Calculations on WC-type niobium nitride (-3.6% equibiaxial strain in (10-10)) with PW91 yield a density of states within about 0.2 eV of the Fermi level of 0.125 states/eV per atom.

Calculations on rhombohedral NbGe2Sb [R3m] (constrained to the VGe2Sb lattice) with PBE+SOC yield a density of states within about 0.2 eV of the Fermi level of 0.471 states/eV per atom and a mean Fermi velocity of 3.667 10⁵ m/s.

Calculations on orthorhombic Hf2Ba2SiCl5 [Immm] with PBE yield a density of states within about 0.2 eV of the Fermi level of 0.267 states/eV per atom.

Calculations on orthorhombic Sn2Ni2Cu3Ag [Amm2] (pressure: 8 GPa) with PBEsol yield a density of states within about 0.2 eV of the Fermi level of 0.429 states/eV per atom.

Calculations on trigonal Ti2SSe3 [P3m1] with LDA (VWN) (remark: doubtful) yield a density of states within about 0.2 eV of the Fermi level of 0.332 states/eV per atom.

With PW91, we obtain for trigonal VNbTaN3 [P3m1] (uniaxial [1-100] strain of +2%, laterally clamped) a density of states within about 0.2 eV of the Fermi level of 0.121 states/eV per atom.

Calculations on Pb2RuTaO6 [Pmm2] with LAK yield a density of states within about 0.2 eV of the Fermi level of 0.205 states/eV per atom, a spin polarisation near the Fermi level of -98.40 % and a largest spin moment on one atom of 0.754 μB.

Calculations on CaPd2P2 [I4/mmm] (+3% biaxial strain in the (001) plane) with PBE yield a density of states within about 0.2 eV of the Fermi level of 0.347 states/eV per atom.

Calculations on simple cubic antimony with PBE (remark: doubtful) yield a density of states within about 0.2 eV of the Fermi level of 0.518 states/eV per atom.

Calculations on W5Mo3 [P2] (+2.25% shear strain between [001] and [010]) with r2SCAN yield a density of states within about 0.2 eV of the Fermi level of 0.450 states/eV per atom, an energy relative to the unstrained cell of 3.564 meV/atom and a shear stress of 3.215 GPa.

With PBE, we obtain for rhombohedral Al4NiRu [R-3m] a density of states within about 0.2 eV of the Fermi level of 0.560 states/eV per atom.

With rSCAN, we obtain for trigonal MoHfSeTe3 [P3m1] (constrained to the TiMoSeTe3 lattice) a density of states within about 0.2 eV of the Fermi level of 0.308 states/eV per atom.

Calculations on Ru [Fm-3m] with LDA (remark: doubtful) yield a density of states within about 0.2 eV of the Fermi level of 1.015 states/eV per atom.

With PBEsol, we obtain for rock-salt TaC [Fm-3m] a density of states within about 0.2 eV of the Fermi level of 0.308 states/eV per atom, a mean Fermi velocity of 9.803 10⁵ m/s, a shear modulus (Hill average) of 226.5 GPa, a Young's modulus (Hill average) of 557.9 GPa, an elastic constant C11 of 768.6 GPa and an elastic constant C12 of 135.7 GPa. In the lab, it shows a shear modulus of 221 GPa, a Young's modulus of 537 GPa (room-temperature experiment of Brown et al. 1966), a C11 of 595 GPa (B1, single crystal, ultrasonics) and a C12 of 150 GPa (B1, single crystal, neutron data).

Calculations on trigonal In3Te2S [P-3m1] (-1.5% equibiaxial strain in (0001)) with PBE yield a density of states within about 0.2 eV of the Fermi level of 0.428 states/eV per atom, an energy relative to the unstrained cell of 2.268 meV/atom and a mean in-plane stress, positive in tension of -0.947 GPa.

With PBE, we obtain for cubic thallium [Fm-3m] a density of states within about 0.2 eV of the Fermi level of 0.666 states/eV per atom and a mean Fermi velocity of 10.06 10⁵ m/s.